Calculated properties

Compound	Space group	Case	observed	Method	Remark	Result
SiH3Cl	Cmc21	-	-	r2SCAN+rVV10	-	cell volume per atom 15.6 A^3/atom
Sc₃NiSi₃	C2/m	-	-	r²SCAN	-	ρ 3.95 g/cc; energy relative to competing phases -1 meV atom⁻¹; energy of cohesion 5.28 eV/atom; D(E_F) 0.47 per eV per atom
AgAlTe2	I-42d	-	-	r2SCAN+rVV10	-	modulus of rigidity (G) 17 GPa; E-modulus 46 GPa
TiP-type MoC	-	-	MoC (hexagonal): density 8.78 g/cm³	r²SCAN	-	ρ 8.75 g/cc; energy relative to competing phases 28 meV atom⁻¹; energy of cohesion 6.75 eV/atom; D(E_F) 0.32 per eV per atom
Na₂CoH₅	P4/mmm	-	-	r²SCAN	-	calculated VBM–CBM gap 1.02 eV
TiTaN3	Pnma	-	-	HSE	-	calculated VBM–CBM gap 1.70 eV
Li₃Fe₅O₈	C2/m	-	-	r2SCAN+U	-	total magnetic moment per atom 0.94 Bohr magnetons per atom
YCd₃	Cmcm	-	-	r²SCAN	-	total magnetic moment per atom 0.00 Bohr magnetons per atom
Rb2SnAs2	Ibam	-	volume 36.15 Å³/atom (diffraction)	HSE	-	cell volume per atom 37.1 A^3/atom
Sr2NiMoO6	I4/m	-	-	GGA-PBE	-	total magnetic moment per atom 0.00 Bohr magnetons per atom
La2NiO4	Cmce	-	volume 13.44 Å³/atom (diffraction)	r²SCAN	-	cell volume per atom 13.5 A^3/atom
LaSiP₃	P2₁/c	-	-	r²SCAN	-	ρ 3.90 g/cc; energy relative to competing phases 5 meV atom⁻¹; energy of cohesion 4.62 eV/atom
NiO	Fm-3m	-	shear modulus 90.77 GPa (single crystal, 298 K), Young's modulus 231.9 GPa (single crystal, 298 K)	r2SCAN+rVV10	-	modulus of rigidity (G) 103 GPa; E-modulus 267 GPa
Mn₅AlTe₈	P3m1	-	-	HSE	-	calculated min. direct gap 0.44 eV
SrHo₅IO₁₂	P1	-	-	GGA-PBE	-	E_form -2.79 eV/atom
AlBAs₂	I4̄2d	-	-	r²SCAN	-	cell volume per atom 17.9 A^3/atom
Ca₃Ti₂N₆	C2/m	-	-	r²SCAN	-	E_form -1.29 eV/atom
MnFe₄Al₈	I4/mmm	-	-	r²SCAN	the magnetic order is undecided	total magnetic moment per atom 0.19 Bohr magnetons per atom
RbNi(SeH)Se	Cmce	-	-	HSE	-	calculated min. direct gap 2.12 eV
Ba₃GaSn₅H	P3m1	-	-	r²SCAN	-	ρ 5.71 g/cc; energy relative to competing phases 8 meV atom⁻¹; D(E_F) 0.04 per eV per atom
RuSbO₄	I4₁md	-	-	r²SCAN	-	ρ 7.04 g/cc; energy of cohesion 4.72 eV/atom
MnRuO₄	I4₁md	-	-	r2SCAN+U	-	cell volume per atom 10.0 A^3/atom
LaFeNi4	P6/mmm	-	-	r²SCAN	-	ρ 8.24 g/cc; energy relative to competing phases 24 meV atom⁻¹; energy of cohesion 4.72 eV/atom; D(E_F) 0.63 per eV per atom
ordered ScIn₀.₅Ga₀.₅	Cmcm	-	-	r²SCAN	-	cell volume per atom 21.2 A^3/atom
TiSnO₃	R3̄	-	-	GGA-PBE	-	ρ 3.94 g/cc; energy relative to competing phases -9 meV atom⁻¹; energy of cohesion 5.91 eV/atom
YNi₄Si₂	P4₂/mnm	ISPIN = 1	-	r²SCAN	-	cell volume per atom 13.2 A^3/atom
CdBePN3	Cc	-	-	HSEsol	-	calculated min. direct gap 4.84 eV; ρ 5.55 g/cc; energy relative to competing phases 83 meV atom⁻¹
K₃CoO₄	C2/m	-	-	r2SCAN+U	-	cell volume per atom 17.3 A^3/atom
MnIrAl	P6₃/mmc	-	-	r²SCAN	-	maximum local magnetic moment 3.74 μ_B; magnetization 0.00 T; abs(P(E_F)) 0.0 %; E(lowest non-FM order) − E(FM) -56 meV per magnetic atom
CsPbF₃	R3̄c	-	CsPbF3 (Pm-3m): density 6 g/cm³	r2SCAN+rVV10	-	ρ 6.05 g/cc; energy of cohesion 4.04 eV/atom
Cr₂O₅	C2/c	-	-	r²SCAN	-	cell volume per atom 9.5 A^3/atom
Pd₂Cu₄Sn	P4/nmm	-	-	r²SCAN	-	total magnetic moment per atom 0.00 Bohr magnetons per atom